Simulation summary

crystal & space group & system & experiment & method & remark & result \\
\hline
monoclinic AlC$_{3}$NSn$_{3}$ & Pm & - & - & B1WC & - & calculated lowest direct band-gap energy E$_{dir}$ 1.899 eV \\
HfSn2SSe5 & P3m1 & - & - & DD-PBE0 & - & calculated lowest direct band-gap energy E$_{dir}$ 1.599 eV \\
MgZrIrIn & F-43m & - & - & CAM-B3LYP & - & calculated lowest direct band-gap energy E$_{dir}$ 4.244 eV \\
trigonal IPTe & P3m1 & - & - & rVV10 & - & calculated lowest direct band-gap energy E$_{dir}$ 0.769 eV \\
orthorhombic cadmium zirconate & Pnma & - & - & GW (G0W0 from r2SCAN) & - & calculated lowest direct band-gap energy E$_{dir}$ 3.976 eV \\
AcTlSe2 & R-3m & - & - & PBE0-1/3 & - & calculated lowest direct band-gap energy E$_{dir}$ 3.543 eV \\
monoclinic tin(II) chloride & C2/m & -1.2% isotropic strain within the (100) plane & unstrained SnCl2 (Pnma): band gap 3.9 eV & HSE & - & calculated lowest direct band-gap energy E$_{dir}$ 3.179 eV \\
2H-cuprous aluminate & - & -3.6% isotropic strain within the (11$\bar{2}$0) plane & - & r2SCANh & - & calculated lowest direct band-gap energy E$_{dir}$ 3.581 eV \\
BaYAgS2Se & Cmcm & - & - & AM05 & - & calculated lowest direct band-gap energy E$_{dir}$ 1.605 eV \\
orthorhombic zinc orthotitanate & Pbam & - & Zn2TiO4 (cubic inverse spinel, Fd-3m): optical gap 3.56 eV (direct Tauc plot, phase assigned within multiphase powder, diffuse reflectance Tauc plot) & DSH & - & calculated lowest direct band-gap energy E$_{dir}$ 4.975 eV \\
monoclinic yttrium scandium gold oxide (YScAu$_{2}$O$_{6}$) & P2/m & - & - & HSE & - & calculated lowest direct band-gap energy E$_{dir}$ 1.903 eV \\
vacancy-ordered double perovskite cesium zirconium bromide & - & at the lattice parameters of Rb$_{2}$ZrBr$_{6}$ & Cs2ZrBr6 (Fm-3m): optical gap 3.76 eV (nanostructure, UV-visible absorption onset) & r²SCAN & - & calculated lowest direct band-gap energy E$_{dir}$ 3.137 eV \\
chalcopyrite ZGP & I$\bar{4}$2d & -0.5% isotropic strain within the (110) plane & unstrained ZnGeP2 (chalcopyrite, I-42d): smallest direct gap 2.37 eV (298 K) & HSE & - & calculated lowest direct band-gap energy E$_{dir}$ 2.015 eV; E$_{strained}$ − E$_{unstrained}$ 0.575 meV/atom; mean in-plane stress (negative in compression) -0.924 GPa \\
Zn2GeSiBiSb3 & P1 & - & - & HSE & - & calculated lowest direct band-gap energy E$_{dir}$ 0.446 eV \\
monoclinic C$_{3}$Mg$_{2}$N$_{6}$Zn & C2/m & external pressure of 4 GPa & - & HSE & - & calculated lowest direct band-gap energy E$_{dir}$ 4.665 eV \\
Sc4SSe5 & C2/m & - & - & HSE & doubtful & calculated lowest direct band-gap energy E$_{dir}$ 0.600 eV \\
HZnOF & Pnma & - & - & DD-RSH-CAM & - & calculated lowest direct band-gap energy E$_{dir}$ 7.722 eV \\
rhombohedral indium gallium aluminum antimonide (In$_{3}$Ga$_{3}$AlSb$_{7}$) & R3m & - & - & HSE & - & calculated lowest direct band-gap energy E$_{dir}$ 0.279 eV \\
hexagonal bismuth selenochloride & P6$_{3}$mc & at the lattice parameters of BiSeBr & - & HSE06+D3 & - & calculated lowest direct band-gap energy E$_{dir}$ 2.186 eV \\
trigonal thallium gallium telluride & P3m1 & - & - & HSE12s & - & calculated lowest direct band-gap energy E$_{dir}$ 0.331 eV \\
SiP & C2/m & -1.5% uniaxial strain along [010] & unstrained SiP (Cmc21): band gap 1.71 eV & HSE06+D3(BJ) & - & calculated lowest direct band-gap energy E$_{dir}$ 1.454 eV; E$_{strained}$ − E$_{unstrained}$ 2.351 meV/atom; applied uniaxial stress (σ > 0 for tension) -2.685 GPa \\
rhombohedral yttrium thallium zirconium telluride (Y$_{3}$Tl$_{3}$ZrTe$_{8}$) & R$\bar{3}$m & - & - & B1WC & - & calculated lowest direct band-gap energy E$_{dir}$ 0.873 eV \\
Sc2AlF9 & P-3m1 & -1.6% biaxial strain in the (0001) plane & - & DD-r2SCANH & - & calculated lowest direct band-gap energy E$_{dir}$ 13.58 eV \\
hexagonal cesium magnesium tribromide & P6$_{3}$/mmc & at the lattice parameters of CsMgCl$_{3}$ & - & DD-r2SCANH & - & calculated lowest direct band-gap energy E$_{dir}$ 7.149 eV \\